Simulation summary

formula; space group; system; experimental value; method; result
cubic boron monoarsenide; -; shear strain of +3.38% between the [110] and [001] directions; -; DFT-LDA; "hole mass (harmonic mean over directions) 0.246 m_e; energy relative to the unstrained cell 7.378 meV/atom; shear stress 5.218 GPa"
Re3V3Pt2; P-6m2; -; -; revPBE; density of states within about 0.2 eV of the Fermi level 1.175 states/eV per atom
YLiSi; P-62m; -; -; PET-OMat-S (machine-learned potential); formation energy -0.6 eV per atom
zirconium silicon telluride; P4/nmm; -; volume = 21.66 Å³/atom (295 K, diffraction); GGA-PBE; volume 23 Å³ per atom